Simulation summary

optPBE-vdW gives the (010) surface of Pb5SSe2Te2 (C2/m) (4.4 Å film) an IP of 4.84 eV. DFT (PBEsol) gives In5 O9 Y1 (Cm, #8) an E_form of -1.94 eV/atom. DFT (PBEsol) predicts that Ca1 Sn2 (R-3m, #166) has a lowest optical-branch frequency at the BZ center (negative for an imaginary mode) of 132.4 cm^-1. DFT-LDA gives neutral Sc_{i} in Ir1 O7 Sc3 (C2221, #20) (44-atom supercell, elemental reference states) (remark: not the ground state; doubtful: it includes the strain energy of another functional's geometry) a formation energy of -6.73 eV. DFT-LDA gives As1 Bi2 Te1 (R-3m, #166) a density of states within about 0.4 eV of the Fermi energy of 0.530 states/eV per atom. hybrid DFT (HSE06) gives Cd3 Rh1 Y1 Zn1 (R3m, #160) (remark: doubtful: it includes the strain energy of another functional's geometry) a mixing enthalpy with respect to F-43m YRhZn4 and F-43m YRhCd4 of 23.49 meV/atom. DFT (PBEsol) predicts that the (11-20) surface of InSn (P-6m2) (14.6 Å film) (remark: doubtful: the cells may differ in a second way, such as a distortion that only some of them made, so their differences needn't come from the stated change) has a specific surface energy of 0.53 J m-2. optB88-vdW gives F substituting for O (site 4 of 8) in HfTa2TiO8 (Cm) (1 in 24) a density of states within about 0.4 eV of the Fermi energy of 0.198 states/eV per atom. hybrid DFT (HSE06) predicts that neutral Ni_{Cu} (next to 12 Cu, 1 La and 1 Ni) in Cu11 La1 Ni1 (P-1, #2) (supercell size: 26 atoms) has a density of states within about 0.4 eV of the Fermi energy of 0.283 states/eV per atom. hybrid DFT (HSE06) predicts that neutral V_{Pd} in Au1 Ga2 Pd1 Sr1 (Cmme, #67) (30-atom supercell, elemental reference states) (remark: doubtful: it includes the strain energy of another functional's geometry) has a formation energy of 1.58 eV. SevenNet-0 (machine-learned potential) predicts that Ir1 Rh5 Sn8 (P-1, #2) has a mean atomic volume of 20.4 A^3/atom. DFT (r2SCAN) predicts that a (010)-oriented surface of La1 Mg2 Pt1 (Cmcm, #63) (thickness t = 10.3 Å) has an average nearest-neighbor distance of 2.816 Å, a separation of the film's two opposite outermost atomic planes of 9.186 Å and a minimum interatomic distance of 2.761 Å. MS0 gives As1 Br2 Cl1 Sr3 (P4/mmm, #123) a calculated largest eigenvalue gap in the neighborhood of the Fermi level of 2.033 eV and a calculated highest occupied to lowest unoccupied eigenvalue gap of 2.033 eV. PET-OMat-S (machine-learned potential) gives Cu_{Pt} in Ag1 Pd6 Pt1 (P4/mmm, #123) (site fraction 1/4) an energy of substitution of -0.22 eV. hybrid DFT (HSE06) gives a (010)-oriented surface of Hf1 N4 Ti1 Zr2 (C2/m, #12) (thickness t = 6.3 Å) a density of states within about 0.2 eV of the Fermi energy of 0.354 states/eV per atom. r²SCAN+rVV10 gives a (001)-oriented surface of Ni1 O4 V1 (C2/m, #12) (thickness t = 18.0 Å) (remark: doubtful: it includes the strain energy of another functional's geometry) a specific surface energy of 0.65 J m-2. WC gives C54 TiSi2 (Fddd) a density of states within about 0.4 eV of the Fermi energy of 0.365 states/eV per atom. DFT (PBEsol) gives Co_{Ni} (next to 3 B and 10 Ni) in B1 Ni3 (P1, #1) (site fraction 1/24) (remark: doubtful: the cells may differ in a second way, such as a distortion that only some of them made, so their differences needn't come from the stated change) an energy of substitution of 0.26 eV. r²SCAN+D3(BJ) predicts that a (11-20)-oriented surface of La1 O6 Ru1 Sb1 (P312, #149) (thickness t = 5.3 Å) has a maximum local spin moment of 0.857 μ_B. vdW-DF-cx predicts that Pt_{Ge} in post-perovskite MgGeO3 (Cmcm, #63) (site fraction 1/6) has a calculated largest eigenvalue gap in the neighborhood of the Fermi level of 2.517 eV and a calculated highest occupied to lowest unoccupied eigenvalue gap of 2.517 eV. Experiment gives undoped MgGeO3 (Pbca) an optical gap of 5.68 eV (polycrystal, 295 K, diffuse reflectance). r²SCAN+rVV10 predicts that Co3 Ga3 Ge1 (R-3m, #166) has a density of states within about 0.4 eV of the Fermi energy of 0.395 states/eV per atom, an electron spin polarization in an energy window around EF of 11.43 % and a maximum local spin moment of 0.584 μ_B. DFT (r2SCAN) gives N8 Nb3 Ta1 Zn2 (R-3m, #166) an E_form of -0.89 eV/atom. hybrid DFT (HSE06) gives Hf substituting for Ag in hcp Ag (P63/mmc) (1 in 36) (remark: doubtful: it includes the strain energy of another functional's geometry) an energy of substitution of 0.61 eV. DFT (r2SCAN) gives Ba1 Si1 Zn1 (P63/mmc, #194) a density of states within about 0.2 eV of the Fermi energy of 0.235 states/eV per atom. WC gives the (11-20) surface of TiTa2Ru4Al (R-3m) (10.9 Å film) (remark: doubtful: it includes the strain energy of another functional's geometry) a specific surface energy of 2.78 J m-2. hybrid DFT (HSE06) gives Br4 Cl1 In1 K4 (I4/m, #87) an E_form of -1.71 eV/atom. PET-OMat-S (machine-learned potential) gives Zn substituting for Pt in ScPtGe (Pnma) (1 in 8) an energy of substitution of 1.57 eV. DFT (r2SCAN) predicts that Au2 Sn5 Sr5 (C2/m, #12) has an a-axis lattice constant of 16.73 Å, a lattice parameter b of 4.938 Å and a c of 11.06 Å. EAM (force field) predicts that a (100)-oriented surface of Ag1 Cu2 Mg1 (I4/mmm, #139) (thickness t = 9.6 Å) has a specific surface energy of 0.91 J m-2. hybrid DFT (HSE06) gives Mg1 Rh2 W1 (P4/mmm, #123) (remark: doubtful: it includes the strain energy of another functional's geometry) an E_form of -0.41 eV/atom. DFT (PBEsol) gives Co1 Fe2 Mn5 Pd1 (Cm, #8) (remark: doubtful) a density of states within about 0.4 eV of the Fermi energy of 1.240 states/eV per atom, a maximum local spin moment of 2.492 μ_B and a mixing enthalpy with respect to C2/m Fe2PdMn6 and C2/m Fe2PdCo6 of -17.05 meV/atom. r²SCAN+D3(BJ)-ATM gives Mo substituting for In in CuAu-ordered CuInS2 (P-4m2) (1 in 8) a total magnetization of the cell of 1 μ_B and a maximum local spin moment of 0.695 μ_B.